{"compound": "intermetallic Al2MnNi", "space_group": "P4/mmm, No. 123", "method": "PBE", "lattice constant a [Å]": 2.801, "lattice constant c [Å]": 6.419, "density [g/cm³]": 5.525, "mean distance to the nearest neighbour [Å]": 2.526, "mean distance from Al to its 13 nearest neighbours [Å]": 2.666}
{"compound": "Ni4GeSi3", "space_group": "Pm", "method": "PBEsol", "lattice constant a [Å]": 5.175, "lattice constant b [Å]": 3.361, "lattice constant c [Å]": 5.578, "density [g/cm³]": 6.704, "mean distance to the nearest neighbour [Å]": 2.278, "β of the conventional cell [°]": 90.07}
{"compound": "tungsten telluride WTe2", "system": "two-dimensional crystal, two monolayers stacked with a 180° twist, tellurium over hollow sites", "method": "rev-vdW-DF2", "lattice constant a [Å]": 3.539, "mean distance to the nearest neighbour [Å]": 2.733, "height between the outermost atoms [Å]": 10.96, "spacing of the two layers' centres [Å]": 7.335}
{"compound": "indium telluride InTe", "system": "two-dimensional crystal, two monolayers stacked with a 180° twist, tellurium over hollow sites", "method": "r2SCAN+D3(BJ)", "lattice constant a [Å]": 4.317, "mean distance to the nearest neighbour [Å]": 2.814, "height between the outermost atoms [Å]": 14.42, "spacing of the two layers' centres [Å]": 8.883}
{"compound": "indium gallium oxide InGaO2", "system": "two-dimensional crystal, double layer, interlayer rotation 180°, O–O eclipsed across the interface", "method": "PBE+D3(BJ)", "lattice constant a [Å]": 3.251, "mean distance to the nearest neighbour [Å]": 2.038, "height between the outermost atoms [Å]": 11.60, "spacing of the two layers' centres [Å]": 7.362}
{"compound": "tin silicide SnSi3", "space_group": "P3m1, No. 156", "method": "PBEsol", "lattice constant a [Å]": 4.015, "lattice constant c [Å]": 6.666, "density [g/cm³]": 3.622, "mean distance to the nearest neighbour [Å]": 2.416, "mean distance from Sn to its 4 nearest neighbours [Å]": 2.542}
{"compound": "SSeW", "system": "two-dimensional crystal, parallel-stacked bilayer, Se on top of S", "method": "PBE+D3(BJ)", "lattice constant a [Å]": 3.217, "mean distance to the nearest neighbour [Å]": 2.454, "height between the outermost atoms [Å]": 10.10, "spacing of the two layers' centres [Å]": 6.836}
{"compound": "hafnium zirconium titanium oxide HfZrTi2O8", "space_group": "C222, No. 21", "method": "PBEsol", "lattice constant a [Å]": 5.491, "lattice constant b [Å]": 10.09, "lattice constant c [Å]": 5.492, "density [g/cm³]": 5.389, "mean distance to the nearest neighbour [Å]": 1.979, "mean distance from Ti to its 6 nearest neighbours [Å]": 1.973}
{"compound": "GePt2Si", "space_group": "Pmc2_1, No. 26", "method": "PBE", "lattice constant a [Å]": 3.683, "lattice constant b [Å]": 6.092, "lattice constant c [Å]": 5.741, "density [g/cm³]": 12.65, "mean distance to the nearest neighbour [Å]": 2.449, "mean distance from Pt to its 10 nearest neighbours [Å]": 2.736}
{"compound": "Pt2Ni2GeSi3", "space_group": "Pm", "method": "PBEsol", "lattice constant a [Å]": 5.398, "lattice constant b [Å]": 3.465, "lattice constant c [Å]": 5.837, "density [g/cm³]": 10.11, "mean distance to the nearest neighbour [Å]": 2.345, "β of the conventional cell [°]": 90.21}
{"compound": "SbScSeTe2", "system": "two-dimensional crystal, bilayer, one layer rotated by 180°, Se over deeper-lying Te", "method": "PBE+D3(BJ)", "lattice constant a [Å]": 4.084, "mean distance to the nearest neighbour [Å]": 2.846, "height between the outermost atoms [Å]": 16.97, "spacing of the two layers' centres [Å]": 9.962}
{"compound": "vanadium sulfide VS2", "system": "two-dimensional crystal, two monolayers stacked with a 180° twist, sulfur over hollow sites", "method": "PBE+D3(BJ)", "lattice constant a [Å]": 3.139, "mean distance to the nearest neighbour [Å]": 2.341, "height between the outermost atoms [Å]": 8.675, "spacing of the two layers' centres [Å]": 5.690}
{"compound": "TiTe2", "system": "sheet, two layers, parallel, Te over Te", "method": "PBE+D3(BJ)", "lattice constant a [Å]": 3.666, "mean distance to the nearest neighbour [Å]": 2.752, "height between the outermost atoms [Å]": 10.82, "spacing of the two layers' centres [Å]": 7.287}
{"compound": "Bi-I", "method": "PBE", "lattice constant a [Å]": 4.582, "lattice constant c [Å]": 12.16, "density [g/cm³]": 9.413, "mean distance to the nearest neighbour [Å]": 3.107, "mean distance from Bi to its 3 nearest neighbours [Å]": 3.107, "experimental value": "a = 4.546, c = 11.862 Å (hexagonal axes, 298 K, asymmetric X-ray film method), density = 9.78 g/cm³"}
{"compound": "GaInSeTe", "system": "two-dimensional crystal, parallel-stacked bilayer, Se on top of Te", "method": "PBE+D3(BJ)", "lattice constant a [Å]": 4.035, "mean distance to the nearest neighbour [Å]": 2.638, "height between the outermost atoms [Å]": 14.36, "spacing of the two layers' centres [Å]": 9.107}
{"compound": "GeSb2Se4", "system": "two-dimensional crystal, bilayer, one layer rotated by 180°, Se over deeper-lying Se", "method": "rev-vdW-DF2", "lattice constant a [Å]": 3.997, "mean distance to the nearest neighbour [Å]": 2.787, "height between the outermost atoms [Å]": 23.76, "spacing of the two layers' centres [Å]": 13.27}
{"compound": "Ge2P2Te", "system": "two-dimensional crystal, bilayer, one layer rotated by 180°, P over deeper-lying P", "method": "PBE+D3(BJ)", "lattice constant a [Å]": 3.596, "mean distance to the nearest neighbour [Å]": 2.426, "height between the outermost atoms [Å]": 18.10, "spacing of the two layers' centres [Å]": 10.36}
{"compound": "GaS", "system": "sheet", "method": "PBE+D3(BJ)", "lattice constant a [Å]": 3.587, "mean distance to the nearest neighbour [Å]": 2.343, "height between the outermost atoms [Å]": 4.641}
{"compound": "hafnium zirconium nitride HfZrN2", "space_group": "P-6m2, No. 187", "method": "PBEsol", "lattice constant a [Å]": 3.142, "lattice constant c [Å]": 5.413, "density [g/cm³]": 10.69, "mean distance to the nearest neighbour [Å]": 2.256, "mean distance from Hf to its 6 nearest neighbours [Å]": 2.250}
{"compound": "tantalum sulfide TaS2", "system": "two-dimensional crystal, two monolayers stacked with a 180° twist, sulfur over hollow sites", "method": "PBE+D3(BJ)", "lattice constant a [Å]": 3.306, "mean distance to the nearest neighbour [Å]": 2.470, "height between the outermost atoms [Å]": 9.034, "spacing of the two layers' centres [Å]": 5.889}
{"compound": "GaAlSb2", "space_group": "R3m", "method": "PBE", "lattice constant a [Å]": 4.395, "lattice constant c [Å]": 21.52, "density [g/cm³]": 4.709, "mean distance to the nearest neighbour [Å]": 2.690, "mean distance from Sb to its 4 nearest neighbours [Å]": 2.691}
{"compound": "PbCl2", "system": "sheet, two layers, parallel, Cl over Pb", "method": "rev-vdW-DF2", "lattice constant a [Å]": 4.345, "mean distance to the nearest neighbour [Å]": 2.921, "height between the outermost atoms [Å]": 8.617, "spacing of the two layers' centres [Å]": 5.615}
{"compound": "LaLuGeI2", "system": "sheet, two layers, turned 180°, I over Ge", "method": "PBE+D3(BJ)", "lattice constant a [Å]": 4.274, "mean distance to the nearest neighbour [Å]": 3.025, "height between the outermost atoms [Å]": 17.79, "spacing of the two layers' centres [Å]": 10.56}
{"compound": "Na2O3Si", "space_group": "Cmc2_1, No. 36", "method": "LDA", "lattice constant a [Å]": 10.40, "lattice constant b [Å]": 5.998, "lattice constant c [Å]": 4.733, "density [g/cm³]": 2.745, "mean distance to the nearest neighbour [Å]": 1.829, "mean distance from Si to its 4 nearest neighbours [Å]": 1.640, "experimental value": "a = 10.43, b = 6.02, c = 4.81 Å (diffraction, on the paper's own axes), density = 2.61 g/cm³ (298 K)"}